Simulation summary

crystal, symmetry, case, method, volume per atom [Å³ per atom], experiment
NbSiAs, P4/nmm, at 2 GPa, r²SCAN, 16, NbSiAs (P4/nmm) at ambient pressure: volume 16.04 Å³/atom (diffraction)
bromellite (BeO), -, -, PBE, 7, volume 6.90 Å³/atom (diffraction)
t-ZrO2, -, +3% biaxial strain in the (001) plane, rVV10, 12, unstrained ZrO2 (P42/nmc): volume 11.13 Å³/atom (diffraction)
B2 YZn, Pm-3m, -1% biaxial strain in the (001) plane, PBE, 22, unstrained YZn (Pm-3m): volume 22.56 Å³/atom (diffraction)
zinc-blende InP, -, +0.75% biaxial strain in the (111) plane, WC, 26, unstrained InP (F-43m): volume 25.03 Å³/atom (diffraction)
Cu2Sc, I4/mmm, -, r²SCAN, 15, -
2H-SiC, P63mc, -1.5% biaxial strain in the (0001) plane, GFN1-xTB (tight binding), 11, unstrained SiC (P63mc): volume 10.34 Å³/atom (diffraction)
PdTe2, P-3m1, -, PBE, 25, "volume 23.90 Å³/atom (113 K, diffraction)"
InGaN2, P-4m2, +2% biaxial strain in the (110) plane, PBE, 14, -
B1 ScAs, -, -2% biaxial strain in the (001) plane, r²SCAN, 20, unstrained ScAs (Fm-3m): volume 20.39 Å³/atom (diffraction)
fcc Pb, -, -, PBEsol, 30, volume 30.33 Å³/atom (diffraction)
C, Fd-3m, +1.6% uniaxial strain along [001], r²SCAN, 6, "unstrained C (Fd-3m): volume 5.67 Å³/atom (323 K, diffraction)"
rock-salt RbF, Fm-3m, -, PBE, 24, volume 22.43 Å³/atom (diffraction)
shandite-type Sn2Ni3S2, -, -, PBE, 17, volume 16.25 Å³/atom (diffraction)
HfSiC2, P3m1, at 4 GPa, PBEsol, 13, -
CsCaH3, Pm-3m, -, PBE, 20, -
ordered Mg0.75Zn0.25S, P-43m, -, PET-OMAD-S (machine-learned potential), 22, -
antifluorite K2Se, Fm-3m, at 2 GPa, LDA, 32, K2Se (Fm-3m) at ambient pressure: volume 37.69 Å³/atom (diffraction)
zinc-blende CdS, F-43m, -2.25% biaxial strain in the (111) plane, PBEsol, 24, unstrained CdS (F-43m): volume 24.81 Å³/atom (diffraction)
C15 Laves phase BaPd2, Fd-3m, -, rev-vdW-DF2, 22, -
ZrLi2N2, P-3m1, -, LDA, 10, -
AgCuAl, P3m1, -, PBEsol, 15, -
L12 Ni3Si, -, -0.8% uniaxial strain along [110], PET-OMat-S (machine-learned potential), 11, -
LiKSe, P4/nmm, -, PET-OMat-S (machine-learned potential), 25, volume 24.62 Å³/atom (diffraction)